BEEF-vdW predicts that A15 Zr3Au (Pm-3n) has an a of 5.540 Å. In the lab, it shows a = 5.482 Å (A15).

DFT-HSE06 gives PtCaO3 (Cmcm) an a of 3.120 Å, a lattice parameter b of 9.947 Å and a lattice parameter c of 7.314 Å. When it is measured, a = 3.126, b = 9.92, c = 7.351 Å (on the paper's own axes).

B3LYP predicts that Au2Sc (I4/mmm) has an a of 3.602 Å and a lattice parameter c of 8.896 Å. As measured, it has a = 3.508, c = 8.725 Å (MoSi2 type).

LAK predicts that Nb5Si3 (I4/mcm) has an a of 6.641 Å and a lattice parameter c of 12.005 Å. Measurements on it find a = 10.026, c = 5.072 Å (β, W5Si3 type).

OFR2 predicts that rock salt ZrC (Fm-3m) has an a of 4.700 Å. When it is measured, a = 4.685 Å.

r2SCAN+D4 gives InKS2 (C2/c) an a of 11.028 Å, a lattice parameter b of 11.026 Å, a lattice parameter c of 15.017 Å and a ∠(a, c) of 101.40 °.

rVV10 predicts that rhombohedral Bi2Se3 (R-3m) has an a of 4.238 Å and a lattice parameter c of 29.048 Å. When Bi2Se3 (R-3m) is measured, a = 4.14, c = 28.59 Å.

B3LYP gives YB6 (Pm-3m) an a of 4.098 Å. In the lab, it shows a = 4.102 Å (polycrystal).